{"formula": "orthorhombic Fe", "sg": "Cmcm, no. 63", "xc": "SevenNet-l3i5 (machine-learned potential)", "V/N [Å³/atom]": 10.3, "measured": "Fe (Im-3m): volume = 11.70 Å³/atom (8 K, diffraction)"}
{"formula": "trigonal BeZnSe₂", "sg": "P3m1, no. 156", "case": "neutral Be antisite on the Zn site (BeZn), 36-atom cell, from the pure elements", "xc": "DFT-r2SCAN", "remark": "doubtful: it includes the strain energy of another functional's geometry", "energy of formation [eV]": -0.14}
{"formula": "(010)-oriented orthorhombic Ru₂PAs surface", "sg": "Pmc2₁, no. 26", "case": "13.0 Å film", "xc": "DFT-PBE", "average distance from each atom to its closest neighbor [Å]": 2.293, "film thickness (nucleus to nucleus) [Å]": 11.68, "minimum interatomic distance [Å]": 2.193}
{"formula": "hexagonal LaCl₃", "xc": "DFT-PBE", "a-axis length [Å]": 7.599, "unit cell dimension c [Å]": 4.376, "density ρ [g/cm^3]": 3.722, "average distance from each atom to its closest neighbor [Å]": 2.958, "mean nearest-neighbour (NN) distance of lanthanum for a coordination number of 9 [Å]": 2.970, "measured": "a = 7.48, c = 4.36 Å (hexagonal), density = 3842 kg/m³ (298 K)"}
{"formula": "AlZn", "sg": "P-6m2", "case": "In substituting for Al, 1 in 18", "xc": "DFT-PBEsol", "remark": "doubtful", "N(E) within ~0.4 eV of EF [states/eV per atom]": 0.324}
{"formula": "Zr4Al2CN", "sg": "P-3m1", "xc": "optB88-vdW", "N(E) within ~0.4 eV of EF [states/eV per atom]": 0.380}
{"formula": "orthorhombic TaNbW₆Si₆Ge₂", "sg": "Fmm2, no. 42", "xc": "PET-MAD-S 1.6 (machine-learned potential)", "V/N [Å³/atom]": 15.0}
{"formula": "trigonal SnSi₂CGe₂", "sg": "P3m1, no. 156", "case": "neutral H interstitial (Hᵢ), under -2% of biaxial strain in the (0001) plane (on the ordered crystal's own axes), 54-atom cell", "xc": "DFT-PBEsol", "calculated HOMO-LUMO energy gap ΔEHL [eV]": 0.000}
{"formula": "(112̄0)-oriented hexagonal LaY surface", "sg": "P6̄m2, no. 187", "case": "10.7 Å film", "xc": "DFT-PBE", "remark": "doubtful: it includes the strain energy of another functional's geometry", "surface energy γ [J/m²]": 0.79}
{"formula": "trigonal ScGe₂SbSe₅", "sg": "P3m1, no. 156", "xc": "rev-vdW-DF2", "V/N [Å³/atom]": 24.1}
{"formula": "fcc Ag", "case": "Li substitutional (LiAg), 3.7% Li", "xc": "DFT-PBE", "a-axis length [Å]": 4.140, "mean dopant–neighbour distance over the 12 closest atoms [Å]": 2.908, "ΔV_atom/V_atom [%]": -0.688}
{"formula": "rhombohedral AgP₂BiSe₆", "sg": "R3̄, no. 148", "xc": "PBE+D3(BJ)", "V/N [Å³/atom]": 24.7, "measured": "volume = 25.30 Å³/atom (293 K, diffraction)"}
{"formula": "monoclinic AlGa₄P₄Sb", "sg": "Cm, no. 8", "xc": "PET-MAD-S 1.6 (machine-learned potential)", "ΔEf [eV/atom]": -0.47}
{"formula": "monoclinic B₄N₃P", "sg": "Cm, no. 8", "case": "O dopant on a N site (ON) (site 2 of 3), 1 in 12", "xc": "HSE06@PBE", "calculated largest energy gap near the Fermi level [eV]": 1.146, "calculated HOMO-LUMO energy gap ΔEHL [eV]": 1.146, "M_tot per cell [μB]": 1, "maximum site-projected spin moment [μB]": 0.136}
{"formula": "CuAl₄", "case": "(001) film, about 12 Å thick ({311} on the underlying cubic axes), with In for the outermost Al", "xc": "DFT-PBE", "work function [eV]": 3.95}
{"formula": "rhombohedral InGaO₃", "sg": "R3̄, no. 148", "case": "N dopant on an O site (NO), 1 in 24", "xc": "HSE06+D4", "calculated largest energy gap near the Fermi level [eV]": 2.362, "calculated HOMO-LUMO energy gap ΔEHL [eV]": 2.362, "M_tot per cell [μB]": 1, "maximum site-projected spin moment [μB]": 0.630, "measured": "undoped InGaO3 (β-Ga2O3 type, C2/m): band gap = 3.3 eV (approximate)"}